DFT results

## Tl2S in No. 164
vdW-DF-cx results
V/N: 29.6 Å³ per atom
expt.: volume = 28.71 Å³/atom (diffraction)

## BiSbS3 in No. 62
HSE06+D3 results
V/N: 23.3 Å³ per atom

## Cu2PbSiS4 in No. 152
HSE06 hybrid DFT results
V/N: 20.4 Å³ per atom

## Al2BeSiO6 in No. 141
r2SCAN meta-GGA results
V/N: 8.5 Å³ per atom

## ZrScTe3 in No. 44
r2SCAN meta-GGA results
V/N: 29.3 Å³ per atom

## Os2BaB2 in No. 139
r2SCAN meta-GGA results
V/N: 18.4 Å³ per atom

## HgSnF6 in P-1
r2SCAN meta-GGA results
V/N: 13.4 Å³ per atom

## Na5(BrO3)4F·2H2O in No. 79
r2SCAN+rVV10 results
V/N: 15.3 Å³ per atom